First-principles data

AgPdSc2(110) surface in P4/mmm, tetragonal, film thickness 11.7 Å by PBEsol → E_surf 1.3 J m-2
Cu2Pt(001) surface in I4_1/amd, tetragonal, film thickness 5.6 Å by r2SCAN → average nearest-neighbor distance 2.579 Å, film thickness (nucleus to nucleus) 3.615 Å, shortest interatomic distance 2.574 Å
As2BaCaCd(100) surface in Cmc2_1, orthorhombic, film thickness 8.8 Å by PBEsol → electron affinity 3.1 eV
Cu2Te3Zr(001) surface in C2/m, monoclinic, film thickness 14.3 Å by LDA → mean density of states in a window of roughly ±0.2 eV centred on E_F 0.094 states/eV per atom
A15 Nb3Sn, Ni(Sn) defect, 1 in every 8 substituted by HSE06 → mean density of states in a window of roughly ±0.4 eV centred on E_F 0.902 states/eV per atom
As2Zn(001) surface in P4_32_12, tetragonal, film thickness 19.3 Å by HSE06 (remark: doubtful) → calculated E_g^dir 2.177 eV; vs lab value: bulk As2Zn (P21/c): band gap = 1.05 eV (a direct gap, at an unstated temperature, from exciton absorption spectra)
FrHgLiSe2 in I-4m2, tetragonal by PBEsol → average volume per atom 28 A^3/atom
BrClZr in R3m, rhombohedral, two-dimensional (2D) nanosheet, 1-layer by HSE06+D3(BJ) → calculated E_g^dir 2.145 eV, reciprocal of the direction-averaged inverse hole effective mass 0.406 m_e
ordered In0.2Al0.8As0.2Sb0.8 in R3m, rhombohedral, Mg(In) defect, 1 in every 4 substituted by HSE06 → calculated HOMO-LUMO energy gap ΔE_HL 0.000 eV
TiAl3-type InPd3 in I4/mmm, tetragonal, Sn(Pd) defect (site 2 of 2), 1 in every 24 substituted by r2SCAN → lattice constant a 4.075 Å, unit-cell parameter c 7.848 Å, average bond length at the dopant site (12 nearest neighbors) 2.865 Å, change in average atomic volume 1.441 %
InTi3(110) surface in Fm-3m, cubic, film thickness 4.6 Å by PBEsol+DMFT → largest persistent d-electron local moment in the paramagnet 0.547 Bohr magnetons, instantaneous d-shell moment (maximum over sites) 1.772 Bohr magnetons
Cl2I4Rb2Tc(110) surface in C2/m, monoclinic, film thickness 18.3 Å by r2SCAN-L → vacuum work function 5.3 eV
Ba2NiN2 in I4/mmm, (001) surface, 18.9 Å film by N12-SX → maximum atom-resolved spin moment 1.124 Bohr magnetons
Cl4SrZn in C2/c, monoclinic by LDA → calculated maximum gap around the Fermi energy 4.221 eV, calculated HOMO-LUMO energy gap ΔE_HL 4.221 eV
ClHOTh in R-3m, rhombohedral, two-dimensional (2D) nanosheet, 2-layer stack by HISS → calculated band gap 6.2 eV
MgCdS2 in P-4m2, neutral Cd vacancy, 32-atom cell, from the pure elements by PBEsol → E_f 4.6 eV
ordered Ga0.4Al0.6As0.8Sb0.2 in Imm2, orthorhombic, V(Al)^0 defect (site 3 of 3), supercell size: 30 atoms, reference: pure elements by PBEsol (remark: doubtful) → E_f 3.9 eV
ordered WGe0.5Si1.5 in P2_1/m, monoclinic, Sb(Ge) defect, 1 in every 4 substituted by HSE06 → mean density of states in a window of roughly ±0.4 eV centred on E_F 0.147 states/eV per atom
Bi2Ge2O7(110) surface in C2/m, monoclinic, film thickness 17.0 Å by MACE-MPA-0 (machine-learned potential) → E_surf 0.5 J m-2
Pb4Sn3S7 in Imm2, neutral Pb vacancy (site 3 of 4), 28-atom cell by HSE06 → calculated maximum gap around the Fermi energy 0.713 eV, calculated HOMO-LUMO energy gap ΔE_HL 0.713 eV
Hf2Ru6B in Fm-3m, Ga substituting for B, 1 in 4 by r2SCAN+D3(BJ)-ATM → mean density of states in a window of roughly ±0.4 eV centred on E_F 0.996 states/eV per atom
Pd3S4 in Fd-3m, cubic, Pd(i)^0 defect, supercell of 56 atoms by HSE06 → mean density of states in a window of roughly ±0.4 eV centred on E_F 0.242 states/eV per atom
La2RhSi3 in P6/mmm, hexagonal, La(Rh)^0 defect, supercell of 24 atoms by GAM → mean density of states in a window of roughly ±0.4 eV centred on E_F 0.557 states/eV per atom
Ga3Y4Zn in Pmm2, orthorhombic, Sn(Ga) defect (site 3 of 3), 1 in every 12 substituted by HSE06 → mean density of states in a window of roughly ±0.4 eV centred on E_F 0.632 states/eV per atom
Ca2NbN3 in C2/c, (100) surface, 9.2 Å film by vdW-DF3-opt2 → ionisation energy 4.8 eV
Cu13Pd3 in Amm2, orthorhombic, Pd(Cu)^0 defect (site 5 of 7), supercell of 32 atoms by HSE06 → mean density of states in a window of roughly ±0.4 eV centred on E_F 0.235 states/eV per atom
BaSrPt in F-43m, Al substituting for Pt, 1 in 8 by r2SCAN → lattice constant a 7.601 Å, average bond length at the dopant site (8 nearest neighbors) 3.388 Å, change in average atomic volume 2.886 %
TaNbNi8Al2 in P-4m2 by PET-OMat-S (machine-learned potential) → average volume per atom 12 A^3/atom
CuO4Se in C2/c, monoclinic, V(Cu)^0 defect, supercell of 36 atoms by DSH → calculated HOMO-LUMO energy gap ΔE_HL 0.000 eV, total spin moment per cell 3 Bohr magnetons, maximum atom-resolved spin moment 0.887 Bohr magnetons
AlBa2In4Mg3 in P-4m2, tetragonal, Pb(In) defect (site 3 of 3), 1 in every 16 substituted by HSE06 → mean density of states in a window of roughly ±0.4 eV centred on E_F 0.356 states/eV per atom
Fe12O19Sr in P6_3/mmc, hexagonal, V(O)^0 defect (site 5 of 5), supercell of 64 atoms by r2SCAN → average outward breathing displacement of the defect's nearest neighbours 0.079 Å, maximum change in position of a host atom 0.231 Å
AgLa2Zn in Pm, monoclinic by PBEsol → average volume per atom 26 A^3/atom